formula	space group	case	method	remark	result	measured
Al3NbNi2	No. 123	V_Al[0] center (8-fold site), 24-atom host supercell, chemical potentials taken from the elemental phases	PBEsol	-	defect formation energy 2.99 eV	-
AsLaRu2Si(100) slab	No. 107	t_film = 10.5 Å	PBEsol	-	work function 4.13 eV	-
BeAg2SnTe4	I-42m	-	HSE06	doubtful	calculated smallest direct gap 0.296 eV	-
GeMn2(001) slab	No. 139	t_film = 18.4 Å	r2SCAN	-	density of states within about 0.2 eV of the Fermi level 0.584 states/eV per atom; spin polarisation near the Fermi level 25.09 %; largest spin moment on one atom 3.146 μB	-
Ga2NbV2	No. 12	v_V[0] center, 30-atom host supercell	HISS	-	density of states within about 0.4 eV of the Fermi level 0.405 states/eV per atom	-
AlMo4Nb2Ti(10-10) slab	No. 166	t_film = 3.9 Å	HSE06	-	calculated band gap 0.00 eV	-
Ru2Co3	-	(100) film, about 11 Å thick ({211} on the underlying cubic axes), with Fe for the outermost Ru	HSE06	-	net moment 1.91 μB per atom	-
CaMnSe3Sr	No. 63	P_Se center (6-fold site), 1 of 18 replaced	PET-OMat-S (machine-learned potential)	not the ground state	substitution energy 1.53 eV	-
Au3CuIn(100) slab	No. 59	t_film = 8.3 Å	HISS	-	work function 4.51 eV	-
6H-silicon carbide	-	Se_Si center (site 3 of 3), 1 of 24 replaced	r²SCAN+rVV10	-	calculated widest gap near the Fermi level 0.718 eV; calculated gap between filled and empty levels 0.000 eV	undoped SiC (6H, P63mc): band gap 2.86 eV (298 K, indirect)
Hf2PdGe2	P4/mbm	-	HSE06	doubtful: it includes the strain energy of another functional's geometry	energy of formation -0.79 eV per atom	-
AlAsGaP(11-20) slab	No. 156	t_film = 3.9 Å	MS2	-	ionization potential 5.90 eV	-
zinc-blende magnesium sulfide	-	-	HSE06	-	volume 22.7 Å³ per atom	MgS (Fm-3m): volume 17.61 Å³/atom (diffraction)
dihafnium selenide (Hf2Se)	-	thin (0001)-oriented layer, ~12 Å thick, outermost Hf replaced by Ti	LDA	-	density of states within about 0.2 eV of the Fermi level 0.861 states/eV per atom; spin polarisation near the Fermi level -37.03 %; largest spin moment on one atom 0.527 μB	-
hR24-tungsten triboride(10-10) slab	No. 166	t_film = 4.5 Å	HSE06	doubtful: it includes the strain energy of another functional's geometry	surface energy 3.81 J/m²	-
RhZnSb	F-43m	(110) surface, 17.1 Å film	HSE06	-	work function 4.62 eV	-